First-principles data

DFT-PBEsol gives fcc palladium an a-axis lattice constant of 3.875 Å, a density of 12.15 g/cm3, an average nearest-neighbour interatomic distance of 2.740 Å, a d_min(Pd–first shell) of 2.740 Å and a distance from Pd to its farthest first-shell neighbor of 2.740 Å. Measurements on Pd (Fm-3m) find a = 3.89 Å (fcc, 298 K) and a density of 12 g/cm³ (near STP).
DFT-PBEsol predicts that Si2Sn [P3m1] has an a-axis lattice constant of 4.106 Å, a length of lattice vector c of 10.08 Å, a density of 3.947 g/cm3 and an average nearest-neighbour interatomic distance of 2.467 Å.
DFT-r2SCAN gives As2BGa [R3m] an a-axis lattice constant of 3.696 Å, a length of lattice vector c of 18.40 Å, a density of 5.271 g/cm3, an average nearest-neighbour interatomic distance of 2.179 Å, a d_min(As–first shell) of 2.069 Å and a distance from As to its farthest first-shell neighbor of 2.436 Å.
DFT-PBEsol gives α-AlF3 [R-3c] an a-axis lattice constant of 4.946 Å, a length of lattice vector c of 12.51 Å, a density of 3.157 g/cm3, an average nearest-neighbour interatomic distance of 1.808 Å and a mean Al–neighbor distance (6 nearest neighbors) of 1.808 Å. Experiment gives it a = 4.925, c = 12.448 Å (VF3 type) and a density of 3.1 g/cm³ (trigonal).
DFT-PBEsol gives zinc-blende AlAs [F-43m] (-0.5% uniaxial strain along [111]) an a-axis lattice constant of 5.668 Å, a density of 3.716 g/cm3, an average nearest-neighbour interatomic distance of 2.451 Å, a d_min(As–first shell) of 2.451 Å, a distance from As to its farthest first-shell neighbor of 2.456 Å and an average lateral strain of 0.106 %. Experimentally, unstrained AlAs (zincblende, F-43m) has a = 5.661 Å (298 K) and a density of 3.76 g/cm³.
DFT-PBEsol predicts that ordered Ga0.5Al0.5N [P3m1] (biaxially strained by -2.4% in the (0001) plane) has an a-axis lattice constant of 3.072 Å, a length of lattice vector c of 5.162 Å, a density of 4.907 g/cm3, an average nearest-neighbour interatomic distance of 1.888 Å, a d_min(Ga–first shell) of 1.910 Å and a distance from Ga to its farthest first-shell neighbor of 1.951 Å.
DFT-PBEsol gives wurtzite carborundum an a-axis lattice constant of 3.081 Å, a length of lattice vector c of 5.057 Å, a density of 3.202 g/cm3, an average nearest-neighbour interatomic distance of 1.887 Å, a d_min(Si–first shell) of 1.887 Å and a distance from Si to its farthest first-shell neighbor of 1.900 Å. In experiments on SiC (P63mc), a = 3.076, c = 5.048 Å (2H) and the density is 3.18 g/cm³ (α (2H), single crystal, whiskers).
DFT-PBEsol predicts that ScNi2 [Fd-3m] has an a-axis lattice constant of 6.813 Å, a density of 6.820 g/cm3 and an average nearest-neighbour interatomic distance of 2.547 Å. As measured, ScNi2 (Fd-3m) has a = 6.906 Å (diffraction).
DFT-PBEsol gives anatase TiO2 [I41/amd] an a-axis lattice constant of 3.773 Å, a length of lattice vector c of 9.563 Å, a density of 3.896 g/cm3, an average nearest-neighbour interatomic distance of 1.930 Å and a mean Ti–neighbor distance (6 nearest neighbors) of 1.948 Å. When TiO2 (I41/amd) is measured, a = 3.785, c = 9.494 Å (powder XRD) and the density is 3.84 g/cm³ (anatase, theoretical density).
DFT-PBEsol predicts that ordered Sn0.5Si0.5O2 [I41/amd] (remark: doubtful) has an a-axis lattice constant of 6.495 Å and a mean distance between the tin site and the 8 closest atoms of 2.181 Å.
DFT-PBEsol gives B3 beryllium selenide (under 6 GPa) an a-axis lattice constant of 5.028 Å, a density of 4.596 g/cm3, an average nearest-neighbour interatomic distance of 2.177 Å, a d_min(Be–first shell) of 2.177 Å, a distance from Be to its farthest first-shell neighbor of 2.177 Å and a volumetric strain of -6.400 %. Experiment gives BeSe (sphalerite, F-43m) at ambient pressure a = 5.13 Å and a density of 4.315 g/cm³.
DFT-PBEsol predicts that delafossite AgInO2 [R-3m] has an a-axis lattice constant of 3.275 Å, a length of lattice vector c of 18.83 Å, a density of 7.255 g/cm3, an average nearest-neighbour interatomic distance of 2.093 Å, a d_min(Ag–first shell) of 2.066 Å and a distance from Ag to its farthest first-shell neighbor of 2.066 Å. In experiments on it, a = 3.276, c = 18.875 Å (3-layer polytype, powder X-ray diffraction).
DFT-PBEsol predicts that ε-hafnium(II) hydride has an a-axis lattice constant of 3.463 Å, a length of lattice vector c of 4.220 Å, a density of 11.84 g/cm3 and an average nearest-neighbour interatomic distance of 2.028 Å. Measurements on HfH2 (I4/mmm) find a = 3.478, c = 4.361 Å (diffraction) and a density of 11.4 g/cm³.
DFT-PBEsol gives zinc-blende gallium monoarsenide [F-43m] (biaxially strained by -3% in the (111) plane) an a-axis lattice constant of 5.607 Å, a density of 5.457 g/cm3, an average nearest-neighbour interatomic distance of 2.419 Å, a d_min(Ga–first shell) of 2.419 Å, a distance from Ga to its farthest first-shell neighbor of 2.457 Å and a relative change in the (111) interplanar spacing of 1.580 %. Experimentally, unstrained GaAs (F-43m) has a = 5.65 Å (300 K) and a density of 5.3161 g/cm³ (298 K, given as specific gravity).
DFT-PBEsol gives WC-type niobium(III) nitride [P-6m2] an a-axis lattice constant of 2.935 Å, a length of lattice vector c of 2.857 Å, a density of 8.331 g/cm3, an average nearest-neighbour interatomic distance of 2.216 Å, a d_min(N–first shell) of 2.216 Å and a distance from N to its farthest first-shell neighbor of 2.216 Å. In experiments on NbN (P-6m2), a = 2.94, c = 2.79 Å (diffraction). In experiments on NbN (fcc, Fm-3m), the density is 8.47 g/cm³.
DFT-PBEsol gives ordered ZnS0.5Te0.5 [P3m1] (under 0.5 GPa) an a-axis lattice constant of 4.026 Å, a length of lattice vector c of 6.630 Å, a density of 5.181 g/cm3, an average nearest-neighbour interatomic distance of 2.396 Å, a d_min(S–first shell) of 2.308 Å and a distance from S to its farthest first-shell neighbor of 2.412 Å.
DFT-PBEsol predicts that ZnSiN2 [R-3m] (-0.8% biaxial strain in the (0001) plane) has an a-axis lattice constant of 2.796 Å, a length of lattice vector c of 14.93 Å, a density of 5.989 g/cm3, an average nearest-neighbour interatomic distance of 1.976 Å, a d_min(Si–first shell) of 1.905 Å and a distance from Si to its farthest first-shell neighbor of 1.905 Å.
DFT-r2SCAN predicts that tetragonal calcium dicarbide (+0.5% uniaxial strain parallel to [110]) has an a-axis lattice constant of 3.880 Å, a length of lattice vector c of 6.404 Å, a density of 2.208 g/cm3, an average nearest-neighbour interatomic distance of 1.694 Å, a d_min(Ca–first shell) of 2.575 Å and a distance from Ca to its farthest first-shell neighbor of 2.822 Å. Measurements on unstrained CaC2 (C11 tetragonal, I4/mmm) find a = 3.87, c = 6.37 Å. Measurements on unstrained CaC2 (I4/mmm) find a density of 2.22 g/cm³ (specific gravity).
DFT-PBEsol gives zircon-type LuVO4 [I41/amd] an a-axis lattice constant of 7.018 Å, a length of lattice vector c of 6.187 Å, a density of 6.319 g/cm3, an average nearest-neighbour interatomic distance of 1.798 Å and a mean Lu–neighbor distance (8 nearest neighbors) of 2.318 Å. Experiment gives LuVO4 (I41/amd) a = 7.023, c = 6.231 Å (zircon, 298 K, powder XRD Rietveld) and a density of 6.266 g/cm³ (zircon-type, single crystal, 296 K, X-ray density, single-crystal X-ray diffraction).
DFT-PBEsol gives NaTlO2 [R-3m] an a-axis lattice constant of 3.367 Å, a length of lattice vector c of 16.49 Å, a density of 7.979 g/cm3 and an average nearest-neighbour interatomic distance of 2.344 Å. Measurements on it find a = 3.35, c = 16.52 Å (α-NaFeO2 type).
DFT-PBEsol gives AlBP2 [R3m] (-1.5% biaxial strain in the (11-20) plane) an a-axis lattice constant of 3.471 Å, a length of lattice vector c of 17.58 Å, a density of 2.678 g/cm3, an average nearest-neighbour interatomic distance of 2.054 Å, a d_min(B–first shell) of 1.947 Å and a distance from B to its farthest first-shell neighbor of 2.110 Å.
DFT-PBEsol gives NiB [Cmcm] (-2.4% biaxial strain in the (100) plane) an a-axis lattice constant of 2.976 Å, a cell parameter along the b axis of 7.131 Å, a length of lattice vector c of 2.897 Å, a density of 7.509 g/cm3, an average nearest-neighbour interatomic distance of 1.889 Å and a d_min(B–first shell) of 1.752 Å. Measurements on NiB (oC8, Cmcm) find a = 2.93 Å (on the paper's own axes). Measurements on unstrained NiB (CrB type, Cmcm) find a density of 7.13 g/cm³.
DFT-r2SCAN predicts that NaLi2Sb [Fm-3m] has an a-axis lattice constant of 6.802 Å, a density of 3.348 g/cm3 and an average nearest-neighbour interatomic distance of 2.945 Å.
DFT-r2SCAN predicts that KO3Br [R3m] has an a-axis lattice constant of 5.957 Å, a density of 3.303 g/cm3, an average nearest-neighbour interatomic distance of 1.915 Å, a d_min(K–first shell) of 2.882 Å and a distance from K to its farthest first-shell neighbor of 3.041 Å. Experimentally, KO3Br (R3m) has a = 6.01, c = 8.162 Å (295 K, powder X-ray diffraction) and a density of 3270 kg/m³ (291 K).